Computed values

* InAl2NAs2 (space group Cm), on the lattice of InAl2NSb2: DFT (PBEsol) (remark: without LO-TO splitting) highest Γ-point phonon frequency 816 cm-1
* NbOsP (space group F-43m, #216): MACE-MPA-0 (machine-learned potential) bulk modulus B0 226 GPa
* Ag2WSe4 (space group I-42m, #121): SCAN calculated band gap 1.14 eV
* MgTiO3 (space group Cmcm): DFT (PBEsol) (remark: without LO-TO splitting) highest Γ-point phonon frequency 702 cm-1 [measured: MgTiO3 (R-3): highest zone-centre phonon 714 cm⁻¹ (powder, 293 K, Raman spectroscopy)]
* Pb3Ge3Si2 (space group Pmm2, #25): DFT (PBEsol) mean density of states in a window of roughly ±0.2 eV centred on EF 0.156 states/eV per atom, Hill-averaged shear modulus GH 20.25 GPa, Young's modulus E in the Hill approximation 53.39 GPa, Hill-averaged Poisson ratio 0.318, longitudinal sound speed in the polycrystalline material 3.399 km/s, vt (polycrystal) 1.754 km/s
* TaRu7 (space group P-6m2): DFT (PBEsol) average volume per atom 13.9 Å³ per atom
* M-YTaO4: HSE06 hybrid DFT average volume per atom 12.2 Å³ per atom [measured: YTaO4 (P2/c): volume 12.22 Å³/atom (diffraction)]
* LaIrNi (space group Imma, #74): DFT (PBEsol) mean density of states in a window of roughly ±0.2 eV centred on EF 0.678 states/eV per atom, Hill-averaged shear modulus GH 48.99 GPa, Young's modulus E in the Hill approximation 133.0 GPa, Drude ħω_p (rms average over x, y and z) 3.486 eV, orientation-averaged ρλ product 14.35 10⁻¹⁶ Ω m², Hill-averaged Poisson ratio 0.358